We ran PW91 on hexagonal Pd3Co3GeSi2 in P-6 (NM calculation) and found that its calculated VBM–CBM gap is 0.00 eV.
When tetragonal LiBiO2 in P4mm (ε_biax = +4.5% in the (100) plane, all other strains zero) is calculated with PBE+D3(BJ), the softest optical mode frequency at q = 0 (negative if unstable) is 196.5 cm-1, the orientationally averaged electronic relative permittivity εr,∞ is 6.276 and the static refractive index n(0) averaged over directions is 2.505.
We ran GGA-PBEsol on trigonal Al3PAs2 in P3m1 (ε_biax = +1% in the (11-20) plane) (remark: doubtful) and found that its average electron effective mass is 0.32 m_e.
We ran GGA-PBEsol on trigonal VMoN2 in P-3m1 and found that its lattice parameter along the a axis is 2.782 Å, its cell parameter along the c axis is 5.443 Å, its ρ is 7.958 g/cm3, its ⟨dNN⟩ is 2.080 Å, its shortest N–neighbor distance in the first coordination shell is 2.055 Å and its maximum distance from N to its first-shell neighbors is 2.158 Å.
We ran rev-vdW-DF2 on orthorhombic copper gallium oxide in Cmc21 (ε_biax = +1.5% in the (001) plane) and found that its lattice parameter along the a axis is 3.273 Å, its lattice constant b is 5.671 Å, its cell parameter along the c axis is 10.50 Å, its ρ is 5.631 g/cm3, its ⟨dNN⟩ is 1.915 Å and its shortest O–neighbor distance in the first coordination shell is 1.842 Å. Measurements on unstrained CuGaO2 (R-3m) find a density of 6.034 g/cm³ (X-ray).
We ran DFT-LDA on Zn2SSe in P3m1 (+0.75% biaxial strain in the (0001) plane) and found that its volume is 20.4 Å³ per atom.
We ran GGA-PBEsol on orthorhombic LuScAl2O6 in Imm2 (keeping the LaScAl2O6 lattice) (remark: without LO-TO splitting) and found that its highest Γ-point phonon frequency is 692 cm-1.
When orthorhombic TiTaCu6 in Pmm2 (+2.4% [100]/[001] shear strain) is calculated with PET-MAD-S 1.6 (machine-learned potential), the ΔE vs. the undeformed cell is 0.900 meV atom⁻¹ and the shear stress is 0.934 GPa.
When CsNaSe in P4/nmm is calculated with PBE0@PBE, the calculated VBM–CBM gap is 3.60 eV.
We ran r²SCAN on orthorhombic AgIn3 in Cmmm and found that its volume is 23.5 Å³ per atom.
When trigonal Li3Bi2PS6 in P-3m1 is calculated with DFT-LDA, the average electron effective mass is 0.24 m_e.
We ran SevenNet-l3i5 (machine-learned potential) on hexagonal nickel monosilicide in P63/mmc and found that its volume is 12.6 Å³ per atom. As measured, NiSi (Pnma) has a volume of 12.15 Å³/atom (diffraction).